Benchmark for chalcopyrite CuAlSe2

Density. Measurements give 4.7 g/cm³ (chalcopyrite) and 4.69 g/cm³ (chalcopyrite, 298 K). Calculations give 4.852 g/cm³ with r2SCAN+D3(BJ), 4.958 g/cm³ with DFT (LDA), 4.78 g/cm³ with r2SCANh, 4.5 g/cm³ with B3LYP, 4.835 g/cm³ with DFT-PBEsol, 4.85 g/cm³ with HSEsol, 4.7 g/cm³ with DFT-HSE06, 4.83 g/cm³ with r2SCAN+rVV10, 4.639 g/cm³ with DFT-PBE, 4.77 g/cm³ with DFT-r2SCAN and 4.92 g/cm³ with HSE06+D3.

Static dielectric constant. Measurements give 8.28 (in the basal plane, polarised infrared reflectivity). Calculations give 8.863 with DFT-r2SCAN and 8.6 with B3LYP.

Bulk modulus. Measurements give 84 GPa (chalcopyrite). Calculations give 70.94 GPa with DFT-HSE06, 64.09 GPa with DFT-PBE, 72 GPa with AFQMC on the volume (with the RPA's size correction), 73.35 GPa with DFT-PBEsol, 71.5 GPa with the RPA on the bulk modulus (on r2SCAN's orbitals), 70.24 GPa with PET-OMAD-S (machine-learned potential), 73.22 GPa with AM05, 63.85 GPa with SevenNet-0 (machine-learned potential), 72 GPa with DFT-r2SCAN and 75 GPa with r2SCAN+rVV10.

Electronic dielectric constant. Measurements give 6.3 (298 K, from refractive index squared). Calculations give 6.34 with DFT-HSE06, 6.17 with B3LYP, 6.95 with DFT-r2SCAN, 6.27 with r2SCAN with independent particles and HSE06's gap and 6.37 with r2SCAN shifted to the HSE06 gap.

Band gap. Measurements give 2.72 eV (298 K, direct), 2.7 eV (chalcopyrite, 298 K), 2.74 eV (single crystal, 77 K, photoreflectance A exciton) and 2.5 eV (optical absorption and thermoreflectance). Calculations give 1.27 eV with MS-B86bl, 2.37 eV with GW (G0W0@HSE06), 0.84 eV with DFT-PBE, 1.50 eV with PBE+U, 0.95 eV with DFT-PBEsol, 2.83 eV with HISS, 0.77 eV with PBEsol+D3(BJ), 1.36 eV with r2SCAN's gap plus its shift to 300 K, by r2SCAN's harmonic phonons, and in part a learned potential's expansion of a structure that it relaxed and DFT didn't, on the r2SCAN structure, 1.50 eV with DFT-r2SCAN, 0.87 eV with optB88-vdW, 1.56 eV with r2SCAN+D4, 1.03 eV with TPSS, 1.45 eV with SCAN and 2.93 eV with PBE0.

Lattice constant a. Experiment gives 5.61 Å (298 K), 5.604 Å (chalcopyrite), 5.617 Å (chalcopyrite, 298 K) and 5.606 Å (powder). Calculations give 5.7 Å with BEEF-vdW, 5.572 Å with AM05, 5.562 Å with DFT-PBEsol, 5.818 Å with vdW-DF2, 5.725 Å with B3LYP, 5.556 Å with OFR2, 5.607 Å with r2SCAN0, 5.59 Å with vdW-DF-cx, 5.508 Å with DFT (LDA), 5.541 Å with revPBE+D3, 5.595 Å with DFT-r2SCAN, 5.637 Å with DFT-HSE06, 5.634 Å with PBE0 and 5.647 Å with DFT-PBE.